r²SCAN run on BaSi2 (I4_1/amd) finished: E_form = -0.39 eV/atom; vs lab value: BaSi2 (Pnma): formation enthalpy = -140 kJ/mol (powder, Knudsen effusion vapour pressures)
GGA-PBEsol run on Cu8Al (I4/mmm) finished: E_form = -0.09 eV/atom
HSE run on Sc3C2 (P-3m1) finished: E_form = -0.61 eV/atom
LDA run on Pd3NiPt4Si4 (I-42m) (remark: doubtful: it includes the strain energy of another functional's geometry) finished: E_form = -0.65 eV/atom
r²SCAN run on CdMnSr2O2Se2 (Cm) finished: E_form = -1.99 eV/atom
GGA-PBEsol run on LaCaSe2 (R-3m) finished: E_form = -2.00 eV/atom
optPBE-vdW run on BaAuNaSe2 (P2/c) finished: E_form = -1.28 eV/atom
TPSS run on WTaCN (P-6m2) finished: E_form = -0.56 eV/atom
LDA run on Cu2Zr2GeSiAs2 (P-4m2) (remark: doubtful: it includes the strain energy of another functional's geometry) finished: E_form = -0.66 eV/atom
GGA-PBEsol run on In2Ga3AlAs6 (Pmm2) finished: E_form = -0.28 eV/atom
GGA-PBEsol run on GaN finished: E_form = -0.59 eV/atom; vs lab value: formation enthalpy = -100 kJ/mol
HSE run on RaMgAsH (P3m1) finished: E_form = -0.85 eV/atom